DFT results

According to r2SCAN, monoclinic AgCa$_2$O$_3$ (C2/m) has a rate of change of the band gap with pressure of 5.9 meV/GPa, a calculated volume deformation potential of the band gap a$_V$ of -0.60 eV, a calculated change in the smallest direct energy gap per unit volumetric strain of -0.59 eV, a logarithmic derivative of the magnetic moment with respect to volume of -1.04 and a modulus of hydrostatic compression of 101 GPa.

According to r2SCAN, monoclinic MgSr$_2$TeO$_6$ (C2/m) has a rate of change of the band gap with pressure of 60.6 meV/GPa, a calculated volume deformation potential of the band gap a$_V$ of -8.14 eV, a calculated change in the smallest direct energy gap per unit volumetric strain of -8.13 eV and a modulus of hydrostatic compression of 134 GPa.

According to r2SCAN+rVV10, K2PtCl6-type TiRb$_2$Cl$_6$ has a rate of change of the band gap with pressure of -36.2 meV/GPa, a calculated volume deformation potential of the band gap a$_V$ of 0.68 eV, a calculated change in the smallest direct energy gap per unit volumetric strain of 0.62 eV and a modulus of hydrostatic compression of 18.9 GPa.

Experimentally, VDyO4 (I41/amd) has a bulk modulus of 140 GPa (from the elastic constants). At the r2SCAN level, zircon-type VDyO$_4$ (remark: 4f levels left out) shows a rate of change of the band gap with pressure of 7.4 meV/GPa, a calculated volume deformation potential of the band gap a$_V$ of -1.07 eV, a calculated change in the smallest direct energy gap per unit volumetric strain of -1.07 eV and a modulus of hydrostatic compression of 143 GPa.